| compound | symmetry | case | functional | result | lab value |
|---|---|---|---|---|---|
| C3H9Br2IS | #15 | at 4 GPa | DD-RSH-CAM | computed minimum direct energy gap 4.465 eV | - |
| FeSi2 | Cmce | +1.5% biaxial strain in the (100) plane | DFT-PBEsol | cell volume per atom 12 Å³/atom | unstrained FeSi2 (Cmce): volume = 12.54 Å³/atom (diffraction) |